| compound | symmetry | case | theory | average volume per atom [Å³/atom] | lab value |
|---|---|---|---|---|---|
| Cu3NbSe4 | I-42m | - | vdW-DF-cx | 21 | - |
| LaMg2H7 | P41212 | - | r²SCAN | 11 | - |
| TiV | Pm-3m | - | PBE | 16 | - |
| Ti7F27 | C2/m | - | r2SCAN+U | 15 | - |
| TmNi4In2 | I4/mmm | - | r²SCAN | 16 | - |
| TaNbN | Pmn21 | - | PBEsol | 13 | - |
| NaTiSe2 | R-3m | - | r2SCAN+rVV10 | 21 | - |
| Zn2SiS4 | Pc | - | PBE | 21 | - |
| La2ZrO2N2 | I4/mmm | - | r²SCAN | 16 | - |
| K2HfSe3 | C2/m | no spin | r²SCAN | 28 | - |
| CsPdF3 | I4/mcm | - | r2SCAN+rVV10 | 17 | - |
| CuMn2O4 | Imma | - | r²SCAN | 10 | CuMn2O4 (Fd-3m): volume 10.25 Å³/atom (diffraction) |